DFT results

With DFT-r2SCAN, we obtain for DyScS3 (Pnma, no. 62) an average volume per atom of 21.2 A^3/atom.

With r2SCAN+U ΔSCF, scaled to measurement, we obtain for K4NaAlS4 (I-4, no. 82) an estimated lowest Eu²⁺ 4f→5d absorption energy of 1.60 eV.

Calculations on La2GdGaO6 (Cmc21, no. 36) with DFT-r2SCAN yield a largest atomic magnetic moment of 6.86 Bohr magnetons, a spontaneous magnetization of 0.00 T and a ferromagnetic stabilization energy relative to the lowest competing magnetic order of -2 meV per magnetic atom.

Calculations on LiTi2S4 (P3m1, no. 156) with vdW-DF-cx yield an average volume per atom of 17.0 A^3/atom.

With HSE06+D3, we obtain for MnBrCl (P3m1, no. 156) a net spin moment of 0.00 μB/atom.

With RPBE energies in a Boltzmann average over cells with 0 to 3 CO, we obtain for Pd/Ru(0001), 90 °C a fractional surface coverage (θ) of CO of 0.25 ML.

Calculations on Si: the Si(001) surface with 1 F, 1 Si and 1 H added, structure 91bb18 with our DFT code (PBEsol) yield an energy relative to the initial configuration of -0.61 eV.

Calculations on the (0001) facet of ilmenite-type TlSbO3 (R-3, no. 148) with band alignment in G0W0 (on r2SCAN's bands) yield a G0W0 ionization potential of the most stable surface of 6.33 eV and an electron affinity χ at the G_0W_0 level of 2.19 eV.

With DFT-r2SCAN, we obtain for Cs2KBiF6 (R-3, no. 148) a theoretical minimum direct energy gap of 5.65 eV.

With r2SCAN+rVV10, we obtain for Cs3Ir4Sn4 (I-43m, no. 217) a ΔE_f of 0.02 eV per atom.

With DFT-r2SCAN, we obtain for Ca3NiCu2 (C2/c, no. 15) a ΔE_f of -0.10 eV per atom.

With DFT-r2SCAN, we obtain for Ba(BrO3)2 (C2/c, no. 15) a net spin moment of 0.00 μB/atom.

In experiments on YSb (Fm-3m), the density is 5.97 g/cm³ (298 K) and the cohesive energy is 911 kJ/mol (heats of formation). With DFT-PBE, we obtain for B1 YSb a mass density of 5.86 g cm⁻³, an E_compound − E_competing phases of -227 meV atom⁻¹, an energy of cohesion of 4.62 eV per atom and a DOS at the Fermi level of 0.14 per eV per atom.

With DFT-r2SCAN, we obtain for rock salt CaSe an average volume per atom of 26.1 A^3/atom.

With our DFT code (PBEsol), we obtain for InSe: monolayer InSe with 2 O added and 1 Se removed, structure 9734fc an energy relative to the initial configuration of -0.72 eV.

Calculations on RaSrO2 (R-3m, no. 166) with DFT-r2SCAN yield a theoretical VBM–CBM gap of 2.92 eV.

With DFT-PBE, we obtain for the (131) facet of LaSn (Cmcm, no. 63) a work function φ of 3.09 eV.

Calculations on LiSbO3 (Pnna, no. 52) with DFT-r2SCAN yield a net spin moment of 0.00 μB/atom.

Calculations on ZrRhAs (F-43m, no. 216) with r2SCAN+rVV10 yield a theoretical VBM–CBM gap of 1.48 eV.

Calculations on ThGe(PO4)2 (P-1, no. 2) (nonmagnetic calculation) with DFT-r2SCAN yield a mass density of 5.21 g cm⁻³ and an energy of cohesion of 5.94 eV per atom.

With DFT-r2SCAN, we obtain for LiSi5BO12 (P2, no. 3) a high-frequency dielectric constant ε_∞ (r2SCAN) of 2.02.

Calculations on 4H-Ge (P63/mmc, no. 194) with DFT-HSE06 yield a theoretical VBM–CBM gap of 0.61 eV.

Calculations on Zr3Si5 (P-62m, no. 189) with DFT-r2SCAN yield a ΔE_f of -0.58 eV per atom.

Calculations on silver on a film of 2 MgS atomic layers on (110)-oriented GaAs with DFT-PBEsol yield a base-10 logarithm of the density of mid-gap states of 13.38 per eV and cm² and a work per unit area to separate the interface into two free surfaces of 1.19 J m⁻².

With VASP (PBEsol), we obtain for GaSb, doped with 10^20 cm⁻³ Cd, grown at 400 °C with anion share 0.65 (remark: in holes, at the solubility limit) a log10 of the doping limit in cm⁻³ of 20.06.

Calculations on SiO2: α-quartz with 1 N and 3 O added, in charge state −1, structure 699fac with our DFT code (PBEsol) yield an energy relative to the initial configuration of -1.86 eV.

With DFT-r2SCAN, we obtain for orthorhombic perovskite GdGaO3 an average volume per atom of 11.2 A^3/atom.

With HSE (33% exact exchange) defect energies in mass action, we obtain for ZnTe (dopant: As, doping density: 10^19.95/cm³, growth: 1000 °C at anion share 0.22) a log₁₀(p/cm⁻³) of 19.86, a decimal logarithm of the compensation charge density in cm⁻³ of 19.02 and a supersaturation (μ − μ_sat) of 0.0589 eV.

Calculations on the (11-21) facet of Y3PdAg2In3 (P-62m, no. 189) with RPBE (remark: on the YAg side of (11−21), nearest to Y) yield a RPBE energy barrier for N2 dissociation from the molecularly adsorbed state of 0.81 eV, a RPBE transition-state energy for N2 dissociation of 0.46 eV and a RPBE dissociative adsorption energy of N2 (adjacent fragments) of -1.05 eV.

In the lab, VIr3 (Pm-3m) shows a volume of 13.83 Å³/atom (diffraction). Calculations on Cu3Au-type VIr3 with DFT-PBE yield an average volume per atom of 14.1 A^3/atom.

With DFT-r2SCAN, we obtain for YHgP3O9 (P-6c2, no. 188) a stabilisation energy of the self-trapped hole relative to the delocalised hole of 0.83 eV and an energy of the self-trapped hole level above the valence band maximum of 2.24 eV.

With PET-MAD, we obtain for the (101) surface of ZrCuSn (Pnma) a MLIP molecular adsorption energy of CH4 (MLIP-relaxed structures) of -0.42 eV and a dissociative adsorption energy of CH4 with fragments on neighboring sites, relaxed and evaluated with a machine-learned potential of -0.70 eV.